First-principles data

According to r²SCAN, tetragonal K₂BaPtO₄ (space group I4̄m2, #119) has a length of lattice vector a of 6.289 Å, a c-axis length of 7.010 Å, a density of 5.686 g cm⁻³ and a mean nearest-neighbour (NN) spacing of 2.229 Å.
At the r²SCAN level, tetragonal Sr₃Sc₂O₆ (space group I4/mmm, #139) (+2.4% biaxial strain in the (001) plane) shows a length of lattice vector a of 4.154 Å, a c-axis length of 19.77 Å, a density of 4.370 g cm⁻³, a mean nearest-neighbour (NN) spacing of 2.145 Å, a shortest Sr–X distance (X in the first shell) of 2.395 Å and a longest Sr–neighbour distance in the first coordination sphere of 2.654 Å.
At the HSE06 level, γ-CsPbI₃ (space group Pnma, #62) shows a length of lattice vector a of 10.80 Å, a b-axis lattice constant of 4.860 Å, a c-axis length of 18.10 Å, a density of 5.042 g cm⁻³, a mean nearest-neighbour (NN) spacing of 3.339 Å and a shortest Cs–X distance (X in the first shell) of 3.961 Å. In the lab, it shows a = 10.434, b = 4.79, c = 17.761 Å (293 K, diffraction, on the paper's own axes).
At the r²SCAN level, Ge5C (space group P21) (+3% uniaxial strain along [010]) shows a length of lattice vector a of 5.578 Å, a b-axis lattice constant of 6.310 Å, a c-axis length of 5.897 Å, a density of 6.004 g cm⁻³, a mean nearest-neighbour (NN) spacing of 2.190 Å and a shortest C–X distance (X in the first shell) of 2.037 Å.